{"compound": "KLaNbO₆Sn", "space_group": "F4̄3m, #216", "system": "at 2.5 GPa", "method": "r2SCAN", "calculated band gap E_g [eV]": 0.00}
{"compound": "C₅Si", "space_group": "P3m1, #156", "system": "+0.75% biaxial strain in the (0001) plane", "method": "PBEsol", "calculated band gap E_g [eV]": 1.18}
{"compound": "SiGe", "space_group": "P-3m1", "system": "-3% uniaxial strain along [0001]", "method": "LDA", "remark": "doubtful: the gap is so narrow that the bands may be inverted", "electron band mass [m₀]": 0.32}
{"compound": "CGe₂Pb", "space_group": "R3m, #160", "system": "on the lattice of SnGe2C", "method": "r2SCAN", "mean density of states in a window of roughly ±0.2 eV centred on E_F [states/eV per atom]": 0.064}
{"compound": "AlGaN₂", "space_group": "P4/mmm, #123", "method": "PBE+D3(BJ)", "min. optical phonon freq. at Γ (imag. as negative) [cm⁻¹]": 225.8, "average ε_∞": 6.497, "observed": "Al0.5Ga0.5N (alloy, P63mc): electronic permittivity 4.4 (film, in the basal plane, infrared ellipsometry)"}
{"compound": "CdSeTeZn", "space_group": "R3m, #160", "system": "-2.4% biaxial strain in the (10-10) plane", "method": "LDA", "min. optical phonon freq. at Γ (imag. as negative) [cm⁻¹]": 27.70}
{"compound": "AgAsSr", "space_group": "P6₃/mmc, #194", "system": "+2.4% uniaxial strain along [1-100]", "method": "LDA", "elastic strain energy [meV/atom]": 4.492, "σ (uniaxial, tension positive) [GPa]": 2.735}
{"compound": "Ge₂HfO₈Zr", "space_group": "Cmm2, #35", "method": "MACE-MPA-0+D3(BJ) (machine-learned potential)", "remark": "without LO-TO splitting", "highest phonon wavenumber at q = 0 (without LO–TO splitting) [cm⁻¹]": 785}